First-principles data

formula  space group  system  functional  remark  result  measured
bixbyite In2O3  Ia-3  B on In's site, C2-symmetric In site, charge +3, 1 unpaired electron, B relaxed off the site  r²SCAN  -  B–O distance (4th nearest O among the neighbors of B and of its original site) 1.58 Å; radial force constant for the 4th shortest B–O contact (counting O atoms neighbouring B or its unrelaxed site) 2.7 eV/Å²; B–O distance (5th nearest O among the neighbors of B and of its original site) 2.56 Å; radial force constant for the 5th shortest B–O contact (counting O atoms neighbouring B or its unrelaxed site) 2.3 eV/Å²; B–O distance (6th nearest O among the neighbors of B and of its original site) 3.03 Å; radial force constant for the 6th shortest B–O contact (counting O atoms neighbouring B or its unrelaxed site) 0.1 eV/Å²  -
Ru atom inserted into amorphous W2N  -  largest-void insertion with ionic relaxation, mean of the per-site values  RPBE on r2SCAN geometries  not checked against measurements; a learned potential made the glass; an estimate, as the glass settled further at some sites  solution energy with bulk ruthenium as the reference state 0.44 eV  -
surface reaction TiF4_ads → TiF3_ads + F_ads on Ti5Si3(0001), Si/Ti termination  -  -  r2SCAN+rVV10//rev-vdW-DF2  this method puts whole depositions too far uphill; run without spin, with rev-vdW-DF2's change with spin added; the program warned about an electronic state  reaction energy at infinite separation of the adsorbed species -1.32 eV  -
GeS2 (amorphous)  -  one Kr atom, at one cell's bottleneck, in a ring of 12 Ge and 12 S atoms, centred 2.74 Å from the nearest atom of the undisturbed glass, closest contact Kr to S 3.21 Å  PBE0-D3(BJ) on r2SCAN+rVV10 geometries  not checked against measurements; a learned potential made the glass  activation energy of permeability (peak of the lowest-barrier path across the glass, gas-phase reference) 0.28 eV; migration barrier from the lowest-energy site to the highest saddle point on the most favorable path through the glass 0.61 eV  -
R3m InGaZnO4 with 6.25% of the O atoms replaced by I (3.1×10²¹ cm⁻³)  -  Ga and Zn in different layers, q = 0 dopant with periodic images, nearest neighbors 1 Ga and 3 Zn, r2SCAN lattice of the undoped host, no SOC  TASK on r2SCAN geometries  not checked against measurements; the structure may be peculiar to so small a cell; its carriers are neither clearly free nor bound; the valence band edge is ill-defined  average energy of the I p-derived valence-band level, referenced to the valence band maximum -0.16 eV; bottom of the I p level in the valence band (above the valence band edge) -0.54 eV; top of the I p-like level in the VB relative to the VBM 0.08 eV; filling of the I p level in the valence band 100 %; share on I of the I p level in the valence band 29 %  -
Ti diffusion along the Σ11 (332)[1-10] symmetric tilt grain boundary in bcc Mo  -  -  RPBE  the same calculation in r2SCAN missed its lab check  energy difference between substitutional Ti and the most stable state of Ti there 0.00 eV; excess energy of the Ti_Mo–V_Mo defect complex over the most favorable Ti state there 1.56 eV; energy penalty for Ti as an interstitial or interstitialcy relative to its most stable state there 2.04 eV  -
amorphous oxide with a metal composition of In:Ga:Zn = 1:2:1  -  O atom (bonded to 1 In and 2 Ga; 3.01 Å from the defect) at an O vacancy holding one H (charge +1; as H on metal; the missing O was bonded to 1 In, 1 Ga and 1 Zn; nearest metals Zn at 2.0 Å, Ga at 2.0 Å, In at 2.9 Å, Ga at 3.1 Å and Ga at 3.2 Å)  LAK on r2SCAN geometries  such values missed their lab check; a learned potential made the glass  ¹⁷O quadrupolar coupling constant C_Q 5.52 MHz  -
Bi3SbTe6  R-3m  Zn interstitial (Zn_i), ordered alloy  DD-RSH-CAM  a lower state may be missing; spin-orbit coupling matters here, and is left out; this method missed its lab check  (2+/0) thermodynamic transition level above the valence band edge 0.40 eV; (2+/0) thermodynamic transition level below the conduction band edge 0.16 eV  -
amorphous Ga-Zn oxide (Ga:Zn = 2:1)  -  Zn atom (bonded to 4 O at 1.91 to 2.09 Å), defect-free, quenched sample 8  r2SCAN with semicore states  such values missed their lab check; a learned potential made the glass  C_Q(⁶⁷Zn) 32.7 MHz  -
SiH3OC(CH3)(CHC(CH3)(O))* → acac* + SiH3* on Ru(10-11)  -  acac: acetylacetonate  harmonic transition-state theory on r2SCAN+rVV10//rev-vdW-DF2  the same calculation in rev-vdW-DF2 missed its lab check on barriers; the path may rise further; it probably has a faster way to split; only an estimate, as no saddle converged  log10 of the reverse rate coefficient in s⁻¹ per surface site at 300 °C, for unit coverages of the reacting species -22.8; log10 of the reaction probability per gas-surface collision at 300 °C 0.0  -
single Cs atom on free-standing ML 1T-PtSe2 with a top-bottom Se vacancy pair at the shortest possible separation  -  TS for passing through the sheet  r2SCAN+rVV10  -  distance from the sheet's mid-plane 0.43 Å; Bader charge on the Cs atom 0.79 e; Hirshfeld magnetic moment of Cs 0.02 μB; total spin magnetic moment 1 μB; shortest Cs–Pt interatomic distance 3.04 Å; shortest Cs–Se interatomic distance 3.62 Å  -
the reaction SiH3CH3* → SiH2CH3* + H* on Si-terminated NbSi2(10-12) precovered with 7.8 CH3O per nm²  -  1.53 nm² cell  rev-vdW-DF2  this method missed its lab check on clean surfaces' barriers; the surface itself rearranges; an adsorbed state may be short-lived; the layer rearranges into a higher form than its reference, and a lower one may exist; the barrier may be far too high, as the top wasn't joined to the reactant; no saddle, as the path falls straight to the products  energy barrier of the proposed pathway from the adsorbed reactant 1.14 eV; proposed-path peak energy vs. separately adsorbed products 0.70 eV  -
amorphous CaMgSi2O6  -  reaction Si-O + NH3 → Si-NH2 + H-O of one molecule with one Si-O bond, at one 1.6 Å bond picked as typical, with the attacked Si bonded to 4 O, and the leaving O to 1 Si, 1 Mg and 1 Ca at angles of 118° and 144° to the bond  transition-state theory on r2SCAN+rVV10  not checked against measurements; a learned potential made the glass; other bonds change too; may be several orders of magnitude too high; the search is unsure in glasses with a metal; includes the molecule's move from another atom, where it may react more easily; leaves out any barrier to the bond's final parting; no tunnelling or back reaction  log10(k/s⁻¹) at 25 °C, with the molecule already next to the bond -10.6  -
reduced-density amorphous InGaZnO4 (ρ = 5.24 g cm⁻³)  -  O atom (neighbours Ga at 1.79 Å (which has 4 O), Ga at 1.92 Å (5 O), In at 2.23 Å (4 O); 3.41 Å from the defect) at an O vacancy with one H 3.9 Å away (charge 0; as H on metal; the missing O was bonded to 1 In, 2 Ga and 1 Zn; the metals nearest to the vacant site are In at 2.0 Å, Zn at 2.3 Å, Zn at 2.4 Å, In at 2.6 Å and Zn at 3.5 Å)  r²SCAN  a learned potential made the glass; it may ionize in a larger cell; this form is never the stable one in HSE06  s-like net spin within the atom's PAW radius 0.005 electrons; p component of the local spin magnetization in the PAW sphere 0.032 electrons  -
baddeleyite-type HfO2  -  complex of substitutional Ba on the Hf site and substitutional W on the Hf site (Ba_Hf–W_Hf), charge 0, atom: O with 1 W at 1.84 Å, 1 Hf at 2.23 Å and 1 Ba at 2.59 Å, 1.8 Å from the defect  r²SCAN  -  QTAIM atomic charge of O in the ground state -1.12 e; change in O Bader charge relative to the perfect crystal 0.17 e  -
SiO2 on InGaZnO4 (both amorphous, model 2)  -  O vacancy with added Cl (charge +1; 0.4 Å into the amorphous SiO2 from the interface; nearest its centre are Cl at 0.0 Å, Si at 2.1 Å and In at 2.6 Å) in a stack  PBEsol on HSE06 geometries  atoms' shifts narrowly missed their lab check; one small model of the interface; includes a wider rearrangement of the stack  defect-induced initial-state Zn 2p core-level shift for one atom 3.5 Å from the defect center 0.25 eV; defect-induced initial-state O 1s core-level shift for one atom 3.6 Å from the defect center 0.74 eV; defect-induced initial-state O 1s core-level shift for one atom 3.7 Å from the defect center 0.10 eV; defect-induced initial-state Zn 2p core-level shift for one atom 3.7 Å from the defect center 0.37 eV  -
amorphous oxide with a metal composition of In:Ga:Zn = 1:3:6  -  O atom (bonded to 1 In, 1 Ga and 1 Zn; 3.90 Å from the defect) at interstitial H (charge +1; as a hydroxyl; nearest metals Zn at 2.2 Å, Zn at 2.4 Å, Ga at 2.4 Å, In at 2.7 Å and Zn at 2.8 Å)  r²SCAN  not checked against measurements; a learned potential made the glass; without the cell's charged background, about 0.2 eV higher per unit of positive charge; with the core hole its sign may differ  initial-state O 1s core-level shift (CLS) from the mean O binding energy in the defect-free film -0.45 eV; initial-state O 1s core-level shift (CLS) from the same atom's binding energy in the pristine structure 0.11 eV  -
amorphous oxide with a metal composition of In:Ga:Zn = 3:2:1  -  O atom (bonded to 1 In, 1 Ga and 1 Zn at 1.85 to 2.16 Å), quenched, defect-free, sample ID 5  r2SCAN with semicore states  such values missed their lab check; a learned potential made the glass  ¹⁷O quadrupolar coupling constant C_Q 4.46 MHz  -
freestanding (111)-oriented HfO2 thin film 6 cation layers thick, cut from the ferroelectric orthorhombic Pca2_1 phase  -  polar axis [001], 1×2 slab with 2 OH⁻ added to the positively poled face and 2 H⁺ to the negatively poled face, 2 Hf replaced by Al and 1 O removed per 90 Å² cell, Al in the outermost cation layer of the negatively poled face  one-shot HSE06 on r2SCAN+rVV10 orbitals and geometries  the same calculation in r2SCAN+rVV10 missed its lab check; includes a lasting rearrangement of the host  dopant site energy relative to the mid-film position (negative = more stable) -1.113 eV per Al  -
zinc-blende CdS  F-43m  interstitial Fe, with the pure elements as reservoirs  rev-vdW-DF2 with HSE06 band edges  a lower state may be missing; not checked against measurements  formation energy with the Fermi level at midgap 1.49 eV; ground-state defect charge for EF − EV = Eg/2 2 e  -
fluorinated m-ZrO2(-111), F areal density 18.0 × 10¹⁴ cm⁻²  -  reaction Zr* + 4 F* + CH3SH(g) → Zr vacancy + ZrF3(SCH3)(g) + HF(g) at a top Zr atom (originally bonded to 6 F; already out on the surface, 6.4 Å from its lattice site), reconstructed surface, 1.33 nm² cell  ωB97M-V//r2SCAN+rVV10  r2SCAN+rVV10 missed its lab check on which materials etch; the surface has many rebuilt forms, and lower ones may exist; the surface is metastable, as it has a lower form  net reaction energy per atom removed 3.52 eV  -
hydrolysis of the Si–N bond in the SiCN cluster model Si(NH2)3-N(CH3)SiH3 by H2O in aqueous solution  -  3 additional explicit water molecules, pure water, associative mechanism  r2SCAN-D4/SMD//B3LYP-D4  this method missed its lab check  G_rel of the reactant complex (RC) at 25 °C, with the infinitely separated reactants set to zero 0.6 kJ/mol; Gibbs free energy of the second transition state (H transfer) relative to the separated reactants at 25 °C 1.7 kJ/mol; relative Gibbs energy of the adduct INT2 (25 °C, separated reactants as zero) -13.7 kJ/mol; ΔG(TS3, Si–O formation) vs. separated reactants at 25 °C 46.6 kJ/mol  -
bare rutile SnO2(110)  -  ordered monolayer of the sulfonic acid C12H26O3S (R-SO3H → RSO3* + H*, R = dodecyl, H* on a surface anion), 4.66 molecules per nm², 2 per cell  rev-vdW-DF2  this kind of calculation missed its lab check; sensitive to the slab's thickness; such changes were mostly too negative; not every molecule is bonded to the surface  change in work function after coating, taken as the vacuum-level step with band bending neglected -1.26 eV  -
Zn2SiO4 (amorphous)  -  reaction Si-O + NH3 → Si-NH2 + H-O of one molecule with one Si-O bond, unperturbed glass, typical 1.64 Å Si–O bond, attacked Si bonded to 4 O, the O that leaves bonded to 1 Si and 2 Zn at 121° and 125° to the bond  r2SCAN+rVV10  a learned potential made the glass  net Bader charge of the silicon atom under attack 3.22 e; Bader charge on the leaving O atom -1.47 e  -
α-cristobalite SiO2(101) with 4.9 single silanols per nm²  -  band of the O-H stretch of weakly hydrogen-bonded OH bonded to Si (the lower in wavenumber of 2 such; 2 modes per cell) at the reacting site before the step O-H* + HfBr4 → O-HfBr3* + HBr, 1.6 nm² cell  PBEsol  not checked against measurements; rough, from few k-points  in-plane infrared intensity Ix + Iy per cell 1100 km/mol  -
NH3-assisted hydrolysis of the Si-H bond of Si(OSiH3)2(SiH3)-H in aqueous solution (cluster model of silicon's native oxide)  -  associative attack at 1 molar etchant, with 3 more water molecules included explicitly  LC-ωPBE-D3(BJ)/SMD//B3LYP-D4  this method missed its lab check; the change with temperature is unreliable  base-10 logarithm of the per-bond Eyring rate in s⁻¹ at 80 °C and an etchant concentration of 1 mol L⁻¹ 1.8  -
dissociation of adsorbed Si3H8 into adsorbed SiH3SiH2SiH2 and H on CO-precovered Ni/Si-terminated NiSi(111) (8.6 CO/nm²)  -  surface cell area 1.16 nm²  RPBE//rev-vdW-DF2  the surface itself rearranges; the layer rearranges into a higher form than its reference, and a lower one may exist; the saddle is mainly another motion than the bond's breaking; it binds differently on the clean surface  transition-state energy relative to that on the clean surface, both referenced to the gas phase 1.48 eV  -
Al0.75Sc0.25N in the zinc blende structure with As on 2.08% of anion sites  -  fully relaxed, single Al36Sc12N47As SQS  r²SCAN  the same calculation in HSE06 missed its lab check  computed band-gap energy (counting any defect levels) 2.60 eV  -
ZrSi2  Cmcm  C49 structure with c the shortest and b the longest axis  RPBE  -  cell length a 3.721 Å; lattice parameter b 14.893 Å; unit-cell parameter c 3.695 Å  a = 3.72, b = 14.76, c = 3.67 Å (diffraction, on the paper's own axes)
an O vacancy near the interface of HfO2/SiO2 on Si(110)  -  0.1 Å into the amorphous HfO2 from interface 2, the first interface of SiO2 with HfO2, at a site bonded to 2 Hf + 1 Si, Fermi level at the VBM of Si, against O2 molecules  HSE06  one site in one model; a nearby site is lower; a lower state of another sort isn't counted; a lower structure may be missing; not checked against measurements  ΔEf, charge state +2 5.03 eV  -
3C-SiC  F-43m  P on Si's site next to a vacancy of C, 3C polytype, charge 0, spin 1/2, about Cs symmetry, nucleus: P with 3 C at 1.86 Å, part of the defect, 3.19 Å from the atom with the most spin  PBEsol on HSE06 geometries  another electronic state than HSE06's  spin density integrated over the atom's Voronoi cell 0.012 electrons  -
diamond cubic Si  Fd-3m  complex of S at a substitutional site and a F interstitial (S_Si–F_i), charge 0, spin 1/2, about Cs symmetry, nucleus: S with 3 Si at 2.31 Å and 1 F at 2.47 Å, part of the defect, 2.31 Å from the atom with the most spin  DD-PBE0 on HSE06 geometries  probably depends on the cell's size; sensitive to the k-mesh  quadrupole coupling constant (QCC) eQV_zz/h for sulfur-33 24.1 MHz; spin density integrated over the atom's Voronoi cell 0.034 electrons  -